Calculated properties

Q: What does PBE give for ScPdZnAl(110) in F-43m (9.0 Å film)?
A: The work function is 4.05 eV.

Task: estimate the LDA result for a neutral Te vacancy (next to 3 Hf) in HfTiTe4 in P-3m1 (24-atom cell, from the pure elements) (remark: doubtful: it includes the strain energy of another functional's geometry).
Answer: defect formation energy 3.24 eV

Task: estimate the PBE result for a neutral Zn-on-Mg antisite (site 2 of 2) in MgZn₂O₃ in Cm (36-atom cell, from the pure elements).
Answer: defect formation energy 2.41 eV

Q: What does rev-vdW-DF2 give for 2H-SiC(10-10) (13.3 Å film, hydrogen-capped)?
A: The ionization potential is 5.12 eV.

Task: estimate the PBE result for a neutral missing Si atom in GeSi₂O₆ in C2 (36-atom cell) (remark: doubtful: the moment doesn't fit the electron count, so bands are partly filled on this k-mesh).
Answer: net spin moment of the cell 2.997 μB and largest spin moment on one atom 0.821 μB

Task: estimate the MACE-MPA-0 (machine-learned potential) result for the (11-20) surface of RbO3Br in R3m (12.3 Å film).
Answer: surface energy 0.17 J/m²

Task: estimate the rVV10 result for SnSb₂Te₄ in R-3m.
Answer: volume 34.3 Å³ per atom
Experimentally, SnSb2Te4 (R-3m) has a volume of 31.94 Å³/atom (diffraction).

Q: What does PET-OMat-S (machine-learned potential) give for a neutral missing N atom in BaC₂N₂S₂ in C2/c (28-atom cell, from the pure elements)?
A: The defect formation energy is 3.30 eV.